Simulation summary

When B₂Co₃Lu (space group P6/mmm) is calculated with r²SCAN, the density of states within about 0.2 eV of the Fermi energy is 0.541 states/eV per atom, the direction-averaged Drude plasma frequency is 4.367 eV, the ħω_p,ab is 2.279 eV, the c-axis Drude plasma frequency is 6.843 eV, the direction-averaged ρλ is 10.91 10⁻¹⁶ Ω m² and the ρλ perpendicular to the c-axis is 33.12 10⁻¹⁶ Ω m². When CaPb₄Se₅ (space group I4/m) is calculated with r²SCAN, the static εr is 96. We ran TPSSh on gamma-GaSe and found that its calculated energy band gap is 1.7 eV. In experiments on it, the band gap is 2.0 eV. We ran SevenNet-l3i5 (machine-learned potential) on NiPd5 (space group P-62m) and found that its enthalpy of formation is 0.0 eV atom⁻¹. We ran r²SCAN on BaH₆IrNa (space group F-43m) and found that its enthalpy of formation is -0.6 eV atom⁻¹. We ran r²SCAN on In2AlP2As (space group I-4m2) (at 3 GPa) and found that its lattice parameter a is 4.062 angstrom, its cell length c is 17.24 angstrom, its density ρ is 4.593 g cm⁻³, its avg. NN distance rNN is 2.458 angstrom, its minimum first-shell distance around Al is 2.377 angstrom and its longest Al–X distance (X = first-shell neighbor) is 2.377 angstrom. We ran MACE-MPA-0 (machine-learned potential) on As₃CuGe₂ (space group Cc) and found that its V/N is 22 A^3/atom. When ZrPtNi4 (space group F-43m) (at 2.5 GPa) is calculated with r²SCAN, the lattice parameter a is 6.700 angstrom, the density ρ is 11.51 g cm⁻³, the avg. NN distance rNN is 2.493 angstrom, the minimum first-shell distance around Pt is 2.776 angstrom, the longest Pt–X distance (X = first-shell neighbor) is 2.901 angstrom and the volume change is -1.096 %. When N₄Nb₃Zr (space group I4/mmm) is calculated with PET-MAD-S 1.6 (machine-learned potential), the enthalpy of formation is -1.3 eV atom⁻¹. When Li2SiSSe2 (space group Imm2) is calculated with GGA-PBEsol, the enthalpy of formation is -0.9 eV atom⁻¹. When HgSnS (space group P21/m) is calculated with r²SCAN, the calculated energy band gap is 0.0 eV. When Cd₃SSe₄Zn₂ (space group R3m) is calculated with GGA-PBEsol, the hole effective mass (harmonic mean over directions) is 0.223 m0. When CuGaMgPd (space group F-43m) is calculated with SCAN, the enthalpy of formation is -0.5 eV atom⁻¹. When As2SSe2 (space group R-3m) is calculated with PET-OMAD-S+D3(BJ) (machine-learned potential) (remark: without LO-TO splitting), the ω_max(Γ) is 253 1/cm. When K₂S (space group Fm-3m) is calculated with LDA, the enthalpy of formation is -1.2 eV atom⁻¹. As measured, it has a formation enthalpy of -380.7 kJ/mol (298 K). We ran HSE on Cu₃S₃SeV (space group R3m) and found that its calculated energy band gap is 1.9 eV.